Computed values

Compound & Space group & System & Method & Remark & Result & measured \\
\hline
Ni$_3$Au & P6$_3$/mmc, #194 & - & AM05 & - & density of states within about 0.2 eV of the Fermi level 1.861 states/eV per atom; spin polarisation near the Fermi level -76.95 %; largest spin moment on one atom 0.492 μB & - \\
TiW4 & I4/m & - & HSE06 & - & density of states within about 0.2 eV of the Fermi level 0.486 states/eV per atom & - \\
Ag$_2$CdSiS$_3$Te & Cm, #8 & +1.6% (001) biaxial strain & PET-MAD-S 1.6 (machine-learned potential) & - & energy relative to the unstrained cell 1.934 meV/atom; mean in-plane stress, positive in tension 0.809 GPa & - \\
Mn$_3$B & Pnma, #62 & - & r2SCAN & doubtful: two programs disagree under PBEsol & reflectance at 589 nm 54.96 %; extinction coefficient at 589 nm 3.214; extinction coefficient at 193 nm 1.864 & - \\
Ca$_3$CdO & Pm$\bar{3}$m, #221 & - & r2SCAN & - & energy of formation -1.41 eV/atom & - \\
LaAu4Ga3 & P4/mmm & - & PET-OMAD-S (machine-learned potential) & - & bulk modulus 97 GPa & - \\
TaMoCo3Cu & R3m & - & r2SCAN & - & density 11.17 g/cm³; mean distance to the nearest neighbour 2.505 Å; lattice constant a 4.718 Å; lattice constant c 11.97 Å; mean distance from the Mo site to its 16 nearest neighbours 2.831 Å & - \\
ScGaN2 & Cm & on the lattice of ScAlN2 & B3LYP & - & calculated smallest direct gap 2.400 eV & - \\
C26H10N4 & P-1 & at 6 GPa & PET-OMat-S+D3(BJ) (machine-learned potential) & without LO-TO splitting & top optical phonon 3196 cm-1 & - \\
NbPd$_2$CoSi$_4$ & Pm, #6 & - & LDA & - & density of states within about 0.2 eV of the Fermi level 0.381 states/eV per atom & - \\
AuBr$_3$ & R$\bar{3}$m, #166 & - & PBEsol & - & volume 29.4 Å³/atom & AuBr3 (P21/c): volume = 30.66 Å³/atom (diffraction) \\
NpAsTe & P4/nmm, #129 & uniaxial strain ∥ [001]: +3%, transverse dimensions constant & HSE06 & - & density of states within about 0.2 eV of the Fermi level 0.716 states/eV per atom; spin polarisation near the Fermi level 81.33 %; largest spin moment on one atom 3.371 μB & - \\
SrPbW2Se8 & I-4 & - & r2SCAN+rVV10 & - & hole mass (harmonic mean over directions) 1.026 m_e & - \\
CaLa$_2$HfO$_6$ & R$\bar{3}$, #148 & - & r2SCAN & - & onset of strong absorption (10 per μm) 5.285 eV; reflectance at 589 nm 12.68 %; refractive index at 589 nm 2.106; extinction coefficient at 589 nm 0.000; refractive index at 193 nm 2.509; extinction coefficient at 193 nm 1.014 & - \\
InGeS$_3$ & C2/m, #12 & under an applied pressure of 0.5 GPa & r2SCAN+D3(BJ) & - & volume 22.2 Å³/atom & - \\
Nb$_2$Au & C2/m, #12 & - & r2SCAN+rVV10 & - & volume 17.6 Å³/atom & - \\